When Cu3Au-type Mn₃Ge is calculated with LDA, the electronic DOS in a window of about ±0.2 eV centered on the Fermi energy is 1.644 states/eV per atom, the mean Fermi speed is 1.309 10⁵ m/s, the degree of spin polarisation around EF is -13.84 % and the highest spin moment of any atom is 2.094 μ_B. Experiment gives Mn3Ge (Pm-3m) an ordered moment of 0.87 μB (powder, for Mn, saturation magnetisation per Mn).